* NiCuAl2 (P4/mmm): DFT (PBE) mean density of states in a window of roughly ±0.2 eV centred on E_F 0.238 states/eV per atom, ⟨v_F⟩ 8.943 10⁵ m/s
* CaMoTe2Cl (#119): DFT-LDA mean density of states in a window of roughly ±0.2 eV centred on E_F 0.792 states/eV per atom
* Co3Pt2Pd3 (P4mm): WC mean density of states in a window of roughly ±0.2 eV centred on E_F 1.036 states/eV per atom, spin polarization near E_F -35.69 %, maximum local spin moment 1.944 μB
* half-Heusler MgCuSb (#216): r2SCAN meta-GGA mean density of states in a window of roughly ±0.2 eV centred on E_F 0.100 states/eV per atom
* Hf5AlSiC3 (#160), +2% biaxial strain in the (0001) plane, other dimensions held: DFT (PBEsol) mean density of states in a window of roughly ±0.2 eV centred on E_F 0.312 states/eV per atom, mean in-plane stress (negative in compression) 7.755 GPa
* Pb2TeS (Fmmm), at 4 GPa: DFT (PBEsol) mean density of states in a window of roughly ±0.2 eV centred on E_F 0.331 states/eV per atom
* ordered Zr0.5Ti0.5N (#123), -1% biaxial strain in the (110) plane: DFT (PBE) mean density of states in a window of roughly ±0.2 eV centred on E_F 0.397 states/eV per atom, ⟨v_F⟩ 7.600 10⁵ m/s, elastic strain energy 4.378 meV/atom, mean in-plane stress (negative in compression) -6.600 GPa
* MoP2 (molybdenum diphosphide) (#36), +1.5% shear strain between [100] and [010]: r2SCAN meta-GGA mean density of states in a window of roughly ±0.2 eV centred on E_F 0.160 states/eV per atom, elastic strain energy 1.309 meV/atom, tangential stress 1.896 GPa
* YAuAs2 (#129), on the lattice of YCuAs2: DFT-LDA mean density of states in a window of roughly ±0.2 eV centred on E_F 0.289 states/eV per atom
* WVN2 (#156), +5.4% shear strain between [1-100] and [11-20]: revPBE mean density of states in a window of roughly ±0.2 eV centred on E_F 0.874 states/eV per atom, elastic strain energy 8.009 meV/atom, tangential stress 3.912 GPa
* Sb2AsPF (C2/m): PBE+D3(BJ) mean density of states in a window of roughly ±0.2 eV centred on E_F 0.165 states/eV per atom
* ZrTaCN (#123), -0.8% uniaxial strain along [001]: WC mean density of states in a window of roughly ±0.2 eV centred on E_F 0.326 states/eV per atom, ⟨v_F⟩ 8.792 10⁵ m/s
* ordered Ta0.5Nb0.5 (#221): rSCAN mean density of states in a window of roughly ±0.2 eV centred on E_F 1.432 states/eV per atom, ⟨v_F⟩ 5.482 10⁵ m/s
* FePtCo6 (#123): LAK mean density of states in a window of roughly ±0.2 eV centred on E_F 0.689 states/eV per atom, spin polarization near E_F -69.15 %, maximum local spin moment 2.863 μB
* BaPd2As2 (P4/mmm): DFT (PBEsol) mean density of states in a window of roughly ±0.2 eV centred on E_F 0.428 states/eV per atom, direction-averaged Drude plasma frequency 4.087 eV, bare in-plane plasma frequency ω_p,ab 4.452 eV, c-axis Drude plasma frequency 3.235 eV, orientation-averaged ρλ product 21.13 10⁻¹⁶ Ω m², basal-plane ρλ 17.63 10⁻¹⁶ Ω m²
* CoPd (#156), +2% biaxial strain in the (11-20) plane, other dimensions held: DFT (PBE) mean density of states in a window of roughly ±0.2 eV centred on E_F 1.244 states/eV per atom, spin polarization near E_F -65.28 %, maximum local spin moment 2.022 μB, elastic strain energy 12.28 meV/atom, mean in-plane stress (negative in compression) 7.256 GPa [observed: unstrained CoPd (alloy, Fm-3m): ordered moment 2 μB (for Co, neutron diffuse scattering)]